Computed values

PET-MAD-S 1.6+D3(BJ) (machine-learned potential) predicts that AlBaInTe4 in P4/nbm has a mean atomic volume of 37 Å3/atom.
PET-MAD-S 1.6 (machine-learned potential) predicts that Li2CaBr4 in C2/m has a mean atomic volume of 29 Å3/atom.
PET-OMat-S (machine-learned potential) predicts that Al5Co4Si in C2/m has a mean atomic volume of 13 Å3/atom.
PET-OMat-S (machine-learned potential) predicts that Ru5Ni2 in R-3m has a mean atomic volume of 13 Å3/atom.
hybrid DFT (HSE06) predicts that Cl6LiRb2Ti in P-3m1 has a mean atomic volume of 27 Å3/atom.
DFT-PBEsol predicts that NbSc2Zn in P4/mmm has a mean atomic volume of 19 Å3/atom.
PET-OMat-S (machine-learned potential) gives La2N8Na4ReTc in C2 a mean atomic volume of 18 Å3/atom.
SevenNet-l3i5 (machine-learned potential) predicts that GeY in Pnma has a mean atomic volume of 23 Å3/atom.
DFT-PBEsol gives SiGeC2 in P-4m2 a mean atomic volume of 11 Å3/atom.
MACE-MPA-0 (machine-learned potential) predicts that yttrium phosphate in P6_222 has a mean atomic volume of 21 Å3/atom. As measured, YPO4 (I41/amd) has a volume of 11.90 Å³/atom (diffraction).
SevenNet-l3i5+D3(BJ) (machine-learned potential) predicts that barium stannate in R-3 has a mean atomic volume of 17 Å3/atom. When BaSnO3 (Pm-3m) is measured, the volume is 13.87 Å³/atom (diffraction).
DFT-PBEsol gives InIr8 in I4/mmm a mean atomic volume of 15 Å3/atom.
DFT-PBEsol gives AlMo2PtTiW3 in P1 a mean atomic volume of 15 Å3/atom.
GAM gives La3As2S in Immm a mean atomic volume of 29 Å3/atom.
HSE12s gives Ge6VZr2 in C222 a mean atomic volume of 17 Å3/atom.
DFT-PBEsol predicts that CoIr2Ni in P4/mmm has a mean atomic volume of 12 Å3/atom.
DFT-PBEsol predicts that AgAuZr4 in P4/mmm has a mean atomic volume of 21 Å3/atom.
MACE-MPA-0 (machine-learned potential) predicts that P5Sc4Ta in Immm has a mean atomic volume of 18 Å3/atom.
DFT-PBEsol predicts that Ni2P3V in Pmc2_1 has a mean atomic volume of 12 Å3/atom.
BEEF-vdW gives Bi3Ga in Pm-3m a mean atomic volume of 31 Å3/atom.
DFT-PBEsol predicts that Al3As5B2 in I-4m2 has a mean atomic volume of 19 Å3/atom.
DFT (LDA) gives Co8Cu4NiPd2Pt in I4/mmm a mean atomic volume of 11 Å3/atom.
vdW-DF-cx gives rock-salt InAs in Fm-3m a mean atomic volume of 24 Å3/atom. In experiments on InAs (F-43m), the volume is 27.79 Å³/atom (diffraction).
WC gives BaO8SrW2 in I-4 a mean atomic volume of 16 Å3/atom.
DFT (r2SCAN) gives PdSe2Zr6 in P-62m a mean atomic volume of 20 Å3/atom.
DFT-PBEsol gives Cu2F4O4Pb3Sr in Amm2 a mean atomic volume of 15 Å3/atom.
MACE-MPA-0 (machine-learned potential) predicts that Ni5Pd in P-3m1 has a mean atomic volume of 12 Å3/atom.
optB86b-vdW predicts that AgCdLiS4Si in I-4 has a mean atomic volume of 21 Å3/atom.
hybrid DFT (HSE06) predicts that A-lanthanum oxide has a mean atomic volume of 16 Å3/atom. Experimentally, La2O3 (Ia-3) has a volume of 18.62 Å³/atom (diffraction).
DFT (LDA) gives Cu5Sn in R32 a mean atomic volume of 12 Å3/atom.
DFT (r2SCAN) gives Al2PdTi3 in Cmmm a mean atomic volume of 16 Å3/atom.
DFT-PBEsol predicts that GeLaRh in C2/m has a mean atomic volume of 21 Å3/atom.